Calculated properties

1. chalcopyrite CdSiAs2 (I-42d): r²SCAN (remark: without LO-TO splitting) highest phonon wavenumber at q = 0 (without LO–TO splitting) 386 1/cm
2. CrGa4 (Im-3m), hole carriers: HSE06 with spin–orbit coupling Seebeck coefficient at 300 K and a carrier concentration of 1e+18 cm⁻³ 22 μV/K, Seebeck coefficient at 300 K and a carrier concentration of 1e+19 cm⁻³ 22 μV/K, Seebeck coefficient at 300 K and a carrier concentration of 1e+20 cm⁻³ 26 μV/K, Seebeck coefficient at 300 K and a carrier concentration of 1e+21 cm⁻³ 33 μV/K
3. PbTe (P63/mmc): r2SCAN+rVV10 (remark: has imaginary modes) largest imaginary phonon frequency -57 1/cm, upper limit of the phonon spectrum 123 1/cm
4. BaCoV2O8 (P-3), at T = 300 K: r2SCAN+U median mean free path (MFP) of heat-conducting phonons 9.5 nm, median phonon group velocity (heat-carrying modes) 2.4 km/s, median lifetime of the phonons responsible for heat conduction 4.3 ps
5. Cu2BeSnTe4 (I-4): r2SCAN with spin–orbit coupling (remark: The undoped crystal's own electrons and holes change the coefficient by 10 μV/K or more up to 10¹⁸ per cm³ at 300 K, up to 10¹⁹ at 600 K and up to 10²⁰ at 900 K, and the second set's often at heavier doping and lower temperature too. Those values, of which some even have their sign reversed, hang on the gap, and on giving electrons and holes the same relaxation time. r2SCAN usually makes a gap too narrow. HSE06 gives these bands a gap of 0.57 eV) intrinsic σ/τ along the a axis at 300 K 0.15 ×10¹⁸ per Ω m s, intrinsic σ/τ along the a axis at 600 K 1.3 ×10¹⁸ per Ω m s, intrinsic σ/τ along the a axis at 900 K 3.6 ×10¹⁸ per Ω m s, intrinsic electrical conductivity in the c direction divided by the relaxation time at 300 K 0.13 ×10¹⁸ per Ω m s, intrinsic electrical conductivity in the c direction divided by the relaxation time at 600 K 1.2 ×10¹⁸ per Ω m s, intrinsic electrical conductivity in the c direction divided by the relaxation time at 900 K 3.2 ×10¹⁸ per Ω m s
6. novgorodovaite (Ca2(C2O4)Cl2·2H2O): r²SCAN rms vibrational amplitude of C in the a direction at 298 K 0.078 angstrom, r.m.s. amplitude of vibration of carbon parallel to the b axis at 298 K 0.083 angstrom, u_rms,∥c(C, 298 K) 0.097 angstrom, rms vibrational amplitude of O in the a direction at 298 K 0.097 angstrom, r.m.s. amplitude of vibration of oxygen parallel to the b axis at 298 K 0.096 angstrom, u_rms,∥c(O, 298 K) 0.117 angstrom
7. TlZn(SO4)Cl (P21/c): r²SCAN formation enthalpy -1.49 eV atom⁻¹
8. ordered Mg0.2Cd0.8O (I4/m), hole carriers: HSE06 with spin–orbit coupling Seebeck coefficient at 300 K and a carrier concentration of 1e+18 cm⁻³ 721 μV/K, Seebeck coefficient at 300 K and a carrier concentration of 1e+19 cm⁻³ 523 μV/K, Seebeck coefficient at 300 K and a carrier concentration of 1e+20 cm⁻³ 327 μV/K, Seebeck coefficient at 300 K and a carrier concentration of 1e+21 cm⁻³ 150 μV/K
9. chalcopyrite AgGaSe2 (I-42d): r²SCAN stiffness matrix element C11 76.8 GPa, stiffness matrix element C12 50.5 GPa, stiffness matrix element C13 50.2 GPa, stiffness matrix element C33 66.8 GPa, stiffness matrix element C44 20.5 GPa, stiffness matrix element C66 27.1 GPa; vs expt.: C11 80.1 GPa (inelastic neutron scattering), C12 51.6 GPa (inelastic neutron scattering), C13 52.6 GPa (inelastic neutron scattering), C33 70.7 GPa (inelastic neutron scattering), C44 21.2 GPa (inelastic neutron scattering), C66 24.7 GPa (inelastic neutron scattering)
10. Bi2Si3O9 (P63/m): r²SCAN frequency of the strongest Raman-active phonon 209 1/cm, % of total integrated Raman intensity in the dominant peak 34, differential Raman cross section per unit volume of the strongest line 230 ×10⁻⁹ per cm per sr, total Raman scattering efficiency S 670 ×10⁻⁹ per cm per sr, average electronic dielectric constant 3.39
11. BiRuSe (P21/c), hole carriers: r2SCAN with spin–orbit coupling (remark: The undoped crystal's own electrons and holes change the coefficient by 10 μV/K or more up to 10¹⁹ per cm³ at 600 K and up to 10²⁰ at 900 K, and the second set's often at heavier doping and lower temperature too. Those values, of which some even have their sign reversed, hang on the gap, and on giving electrons and holes the same relaxation time. r2SCAN usually makes a gap too narrow. HSE06 gives these bands a gap of 0.80 eV) maximum power factor per unit relaxation time (PF/τ) for Seebeck magnitudes ≥ 100 μV/K at 300 K 16 ×10¹⁰ W/(m K² s)
12. YCuZnP2 (P3m1): r²SCAN u_rms,∥c(Y, 298 K) 0.078 angstrom, u_rms,⊥c(Y, 298 K) 0.075 angstrom, u_rms,∥c(Cu, 298 K) 0.114 angstrom, u_rms,⊥c(Cu, 298 K) 0.101 angstrom, u_rms,∥c(Zn, 298 K) 0.090 angstrom, u_rms,⊥c(Zn, 298 K) 0.096 angstrom
13. La3YFe4O12 (Pm): r2SCAN+U upper limit of the phonon spectrum 661 1/cm, ω_LO,max at Γ 661 1/cm, DOS-weighted average phonon frequency ω_av 312 1/cm, Debye temperature from the mean phonon frequency 599 K, largest gap in the phonon spectrum 36 1/cm, zero-point vibrational energy (ZPVE) 58.0 meV atom⁻¹
14. MgMo3S4 (P-1): HSE ε_∞ 10.4, index of refraction (n) 3.23, optical anisotropy Δn 0.239, optical reflectivity at photon energies below E_g 0.277, electronic polarizability 25.7 Å³ per formula unit
15. Al3AsTe3 (Cm), hole carriers: HSE06 with spin–orbit coupling Seebeck coefficient at 600 K and a carrier concentration of 1e+18 cm⁻³ 623 μV/K, Seebeck coefficient at 600 K and a carrier concentration of 1e+19 cm⁻³ 425 μV/K, Seebeck coefficient at 600 K and a carrier concentration of 1e+20 cm⁻³ 230 μV/K, Seebeck coefficient at 600 K and a carrier concentration of 1e+21 cm⁻³ 55 μV/K
16. KEuMo2O8 (P-1), at T = 300 K: r²SCAN phonon thermal conductivity 1.5 W/m-K, phonon thermal conductivity of the isotopically pure crystal 1.5 W/m-K, lattice thermal conductivity at a crystallite size of 100 nm 1.3 W/m-K, lattice thermal diffusivity α_L 0.69 mm²/s, C_V 2.19 MJ/(m³ K), heat-capacity-weighted phonon–phonon linewidth in per cent of frequency 3.0